Computed values

Zr2N2S (P63/mmc), +3% uniaxial strain along [1-100] | LDA | calculated E_gap 0.55 eV [expt.: Zr2N2S (P63/mmc): optical gap 2.9 eV (film, nanostructure, 99 nm, ellipsometry)]
CuZr2 (#12), (010) plane strained biaxially by -3.6%, remaining dimensions unchanged | EAM (force field) | energy difference ΔE with respect to the unstrained lattice 22.53 meV/atom | avg. in-plane stress (+ = tension) -4.998 GPa